Calculated properties

Compound & Space group & Case & experiment & Theory & Result \\
\hline
VS2 & P-3m1 & +2.4% biaxial strain in the (0001) plane & unstrained VS2 (P-3m1): a = 3.22 Å & PBE+D3(BJ) & a-axis length 3.214 Å; c lattice constant 5.535 Å; volumetric mass density 3.860 g/cc; average nearest-neighbour interatomic distance 2.349 Å; d$_{min}$(V–first shell) 2.349 Å; longest V bond length in the first coordination shell 2.349 Å \\
Sc2O3 & R3m & +0.5% uniaxial strain along [1-100] & unstrained Sc2O3 (Ia-3): density = 3.864 g/cm³ (powder, given as specific gravity) & GGA-PBEsol & a-axis length 3.397 Å; c lattice constant 18.21 Å; volumetric mass density 3.791 g/cc; average nearest-neighbour interatomic distance 2.041 Å; d$_{min}$(Sc–first shell) 1.967 Å; longest Sc bond length in the first coordination shell 2.254 Å \\
Pd$_2$Ni$_2$GeSi$_3$ & Pm & - & - & GGA-PBE & a-axis length 5.566 Å; b lattice parameter 3.381 Å; c lattice constant 5.988 Å; volumetric mass density 7.178 g/cc; average nearest-neighbour interatomic distance 2.381 Å; angle β between the conventional lattice vectors a and c 90.22 degrees \\
Sn$_5$ZnO$_6$ & P4mm & - & - & r²SCAN+D3(BJ) & a-axis length 3.819 Å; c lattice constant 14.11 Å; volumetric mass density 6.089 g/cc; average nearest-neighbour interatomic distance 2.161 Å \\
ZrMoN$_2$ & P$\bar{6}$m2 & - & - & GGA-PBEsol & a-axis length 2.937 Å; c lattice constant 5.822 Å; volumetric mass density 8.218 g/cc; average nearest-neighbour interatomic distance 2.190 Å; d$_{min}$(Mo–first shell) 2.143 Å; longest Mo bond length in the first coordination shell 2.143 Å \\
B2 RbI & - & - & RbI (cubic, Fm-3m): density = 3.569 g/cm³ (single crystal, 260 K) & GGA-PBEsol & a-axis length 4.352 Å; volumetric mass density 4.278 g/cc; average nearest-neighbour interatomic distance 3.769 Å; d$_{min}$(Rb–first shell) 3.769 Å; longest Rb bond length in the first coordination shell 3.769 Å \\
CoNi$_3$Si$_8$ & R$\bar{3}$m & +1% isotropic strain within the (0001) plane & - & GGA-PBE & a-axis length 3.863 Å; c lattice constant 37.25 Å; volumetric mass density 4.757 g/cc; average nearest-neighbour interatomic distance 2.328 Å; d$_{min}$(Si–first shell) 2.285 Å; longest Si bond length in the first coordination shell 2.726 Å \\
Si3C2Ge & Cm & -1.6% biaxial strain in the (001) plane & - & GGA-PBEsol & a-axis length 14.31 Å; b lattice parameter 3.083 Å; volumetric mass density 3.934 g/cc; average nearest-neighbour interatomic distance 1.967 Å; d$_{min}$(C–first shell) 1.872 Å \\
10H-SiC & P3m1 & - & a = 3.079, c = 25.184 Å (α-SiC X, hexagonal); SiC (phase not stated): density = 3.2 g/cm³ (filament) & GGA-PBEsol & a-axis length 3.079 Å; c lattice constant 25.18 Å; volumetric mass density 3.221 g/cc; average nearest-neighbour interatomic distance 1.885 Å; d$_{min}$(C–first shell) 1.884 Å; longest C bond length in the first coordination shell 1.894 Å \\
beta-FeSO$_4$ & - & [001] axis strained uniaxially by +2% & FeSO4 (Pnma): a = 8.704, b = 6.801, c = 4.787 Å (293 K, diffraction, on the paper's own axes); unstrained FeSO4 (phase not stated): density = 3.65 g/cm³ & GGA-PBEsol & a-axis length 8.632 Å; b lattice parameter 6.643 Å; c lattice constant 4.903 Å; volumetric mass density 3.589 g/cc; average nearest-neighbour interatomic distance 1.570 Å; d$_{min}$(S–first shell) 1.474 Å \\
Hg$_2$Cr$_2$OF$_6$ & I4$_1$/amd & - & - & PBE+U & a-axis length 7.779 Å; c lattice constant 10.61 Å \\
YLuSi$_2$O$_7$ & C2 & at 6 GPa & - & GGA-PBEsol & a-axis length 6.760 Å; b lattice parameter 8.696 Å; c lattice constant 4.674 Å; volumetric mass density 5.325 g/cc; average nearest-neighbour interatomic distance 1.726 Å; d$_{min}$(O–first shell) 1.618 Å \\
Co$_{8}$TbAs$_{2}$P$_{3}$ & Pmmn & - & - & GGA-PBE & a-axis length 3.579 Å; b lattice parameter 10.53 Å; c lattice constant 9.461 Å \\
W$_2$Ta$_3$ & Fmmm & [100] axis strained uniaxially by -1% & - & r²SCAN & a-axis length 3.193 Å; b lattice parameter 4.647 Å; c lattice constant 22.94 Å; volumetric mass density 17.77 g/cc; average nearest-neighbour interatomic distance 2.747 Å; d$_{min}$(W–first shell) 2.686 Å \\
Sr$_2$VSi$_3$ & Fddd & - & - & GGA-PBE & a-axis length 8.536 Å; b lattice parameter 14.79 Å; c lattice constant 18.69 Å \\
Y$_2$AlBN$_4$ & Cm & - & - & r²SCAN & a-axis length 11.13 Å; b lattice parameter 3.449 Å; c lattice constant 6.186 Å; volumetric mass density 4.269 g/cc; average nearest-neighbour interatomic distance 1.772 Å; angle β between the conventional lattice vectors a and c 117.1 degrees \\
ordered Cd$_{0.5}$Hg$_{0.5}$S & Pmm2 & -1% isotropic strain within the (100) plane & - & GGA-PBE & a-axis length 4.265 Å; b lattice parameter 4.182 Å; c lattice constant 17.68 Å; volumetric mass density 5.958 g/cc; average nearest-neighbour interatomic distance 2.570 Å; d$_{min}$(Cd–first shell) 2.560 Å \\
BaSrTi$_2$O$_6$ & P4mm & - & - & GGA-PBE & a-axis length 3.967 Å; c lattice constant 8.195 Å; volumetric mass density 5.366 g/cc; average nearest-neighbour interatomic distance 2.081 Å \\
Hf3TiS8 & P2/m & - & - & PBE+D3(BJ) & a-axis length 6.138 Å; b lattice parameter 3.549 Å; c lattice constant 11.40 Å; volumetric mass density 5.617 g/cc; average nearest-neighbour interatomic distance 2.492 Å; angle β between the conventional lattice vectors a and c 90.03 degrees \\
Li2SrTaNbO7 & I4mm & - & - & GGA-PBEsol & a-axis length 3.947 Å; c lattice constant 18.08 Å; volumetric mass density 5.745 g/cc; average nearest-neighbour interatomic distance 2.028 Å; d$_{min}$(Li–first shell) 2.049 Å; longest Li bond length in the first coordination shell 2.054 Å \\
VOF & P2$_1$/c & - & VOF (rutile, P42/mnm): density = 4.46 g/cm³ (directly observed density) & GGA-PBEsol & a-axis length 5.065 Å; b lattice parameter 4.837 Å; c lattice constant 4.987 Å; volumetric mass density 4.769 g/cc; average nearest-neighbour interatomic distance 2.012 Å; angle β between the conventional lattice vectors a and c 101.6 degrees \\
InN & - & at 3 GPa & InN (wurtzite, P63mc) at ambient pressure: a = 3.545, c = 5.703 Å (298 K), density = 6810 kg/m³ (300 K) & GGA-PBE & a-axis length 3.553 Å; c lattice constant 5.741 Å; volumetric mass density 6.815 g/cc; average nearest-neighbour interatomic distance 2.166 Å \\
IrRhPt$_6$ & P$\bar{6}$m2 & -2.4% isotropic strain within the (0001) plane & - & r²SCAN & a-axis length 5.333 Å; c lattice constant 4.767 Å; volumetric mass density 20.73 g/cc; average nearest-neighbour interatomic distance 2.656 Å; d$_{min}$(Rh–first shell) 2.666 Å; longest Rh bond length in the first coordination shell 2.835 Å \\
Pb2Hg3S5 & I-4m2 & -2% biaxial strain in the (001) plane & - & GGA-PBEsol & a-axis length 4.188 Å; c lattice constant 32.40 Å; volumetric mass density 6.878 g/cc; average nearest-neighbour interatomic distance 2.626 Å; d$_{min}$(Hg–first shell) 2.550 Å; longest Hg bond length in the first coordination shell 2.551 Å \\